Computed values

In experiments on MnTe (P63/mmc), the ordered moment is 5 μB (NiAs type, for Mn). Calculations on α-manganese telluride (P63/mmc, #194) with DFT (LDA) yield an average Fermi velocity of 2.897 10⁵ m/s and a highest spin magnetic moment among all atomic sites of 3.944 μB.
Calculations on Ge2SiC (Pmm2) (at 9 GPa) with DFT-PBEsol yield a density of electronic states g(E) within roughly 0.2 eV on either side of the Fermi level of 0.138 states/eV per atom.
As measured, NaAuTe (P63/mmc) has a volume of 25.54 Å³/atom (diffraction). Calculations on NaAuTe (P63/mmc, #194) with DFT-PBE yield a volume of 28.4 Å³/atom.
Calculations on AuCu I (under biaxial strain of -2% in the (001) plane) with PET-OMat-S (machine-learned potential) yield a strain energy of 2.083 meV atom⁻¹ and a direction-averaged in-plane stress σ_ip (positive for tension) of -1.381 GPa.
As measured, HgSe (F-43m) has a highest zone-centre phonon of 132 cm⁻¹ (far-infrared reflectivity). Calculations on wurtzite HgSe (P63mc) with DFT-r2SCAN (remark: without LO-TO splitting) yield an ω_max(Γ) of 174 cm^-1.
With DFT-PBEsol, we obtain for In3GaN2As2 (P-4m2, #115) a minimum optical phonon frequency ω_min at the Γ point (imaginary modes negative) of 26.85 cm^-1.
With DFT-PBE, we obtain for AlB2N2P (P3m1) a S-wave velocity of the polycrystalline material of 6.396 km/s and a θ_D from the mean sound velocity of 995.1 K.
With PBE+D3(BJ), we obtain for W5S6Se4 (Cm) (-1.6% biaxial strain in the (001) plane) a volume of 18.0 Å³/atom.